Simulation summary

According to PET-OMat-S+D3(BJ) (machine-learned potential), rhombohedral Na$_2$HCl (R$\bar{3}$m) (-1% biaxial strain parallel to (10$\bar{1}$0)) (remark: without LO-TO splitting) has a highest zone-center phonon of 702 cm-1.
According to DFT (PBEsol), orthorhombic Al$_4$P$_2$AsSb (Pmm2) (uniaxially strained by +2% along [010]) (remark: without LO-TO splitting) has a highest zone-center phonon of 398 cm-1.
According to DFT (PBEsol), CsCl-type CsI (Pm-3m) (remark: without LO-TO splitting) has a highest zone-center phonon of 59 cm-1. Experiment gives it a highest zone-centre phonon of 63.7 cm⁻¹ (give or take 1.7).
At the SevenNet-0 (machine-learned potential) level, tetragonal Pb$_2$CdF$_6$ (lead cadmium fluoride) (I4/mmm) (remark: without LO-TO splitting) shows a highest zone-center phonon of 387 cm-1.
At the MACE-MPA-0 (machine-learned potential) level, a 2D slab of HfSSe (remark: without LO-TO splitting) shows a highest zone-center phonon of 326 cm-1.
At the DFT (PBE) level, AsBiO4 (Cmcm) (remark: without LO-TO splitting) shows a highest zone-center phonon of 851 cm-1.
According to MACE-MPA-0 (machine-learned potential), Mn2TeSe (P3m1) (remark: without LO-TO splitting) has a highest zone-center phonon of 212 cm-1.
According to DFT (LDA), delta-WN (P-6m2) (+3.6% uniaxial strain along [1-100]) (remark: without LO-TO splitting) has a highest zone-center phonon of 489 cm-1.
According to DFT (r2SCAN), hexagonal GaN (remark: without LO-TO splitting) has a highest zone-center phonon of 697 cm-1. In experiments on it, the highest zone-centre phonon is 692 cm⁻¹ (300 K, inelastic x-ray scattering).
According to DFT (PBEsol), Sc3In2N5 (I4/mmm) (remark: without LO-TO splitting) has a highest zone-center phonon of 613 cm-1.
At the PET-MAD-S 1.6 (machine-learned potential) level, ScNbSi2 (Pmn21) (+2.4% biaxial strain in the (010) plane, other dimensions held) (remark: without LO-TO splitting) shows a highest zone-center phonon of 386 cm-1.
According to EAM (force field), monoclinic CoPtNi$_2$ intermetallic (C2/m) (remark: without LO-TO splitting) has a highest zone-center phonon of 294 cm-1.